Pr2ZnSn4 (Pnma, no. 62); the Hubbard-I limit (on PBEsol, with multiplets scaled to measurement); f ion's valence in the Hubbard-I limit: 3; energy to bring an electron from the filled bands into the f shell, in the Hubbard-I limit: 2.2 eV
TmY7Ac8O24 (P-1, no. 2); the Hubbard-I limit (on PBEsol, with multiplets scaled to measurement); f ion's valence in the Hubbard-I limit: 3; energy to bring an electron from the filled bands into the f shell, in the Hubbard-I limit: 5.5 eV
TmGa2Te3 (Immm, no. 71); the Hubbard-I limit (on PBEsol, with multiplets scaled to measurement); f ion's valence in the Hubbard-I limit: 3; energy to bring an electron from the filled bands into the f shell, in the Hubbard-I limit: 1.5 eV
TlTmTe2 (R-3m, no. 166); the Hubbard-I limit (on PBEsol, with multiplets scaled to measurement); f ion's valence in the Hubbard-I limit: 3; energy to bring an electron from the filled bands into the f shell, in the Hubbard-I limit: 2.0 eV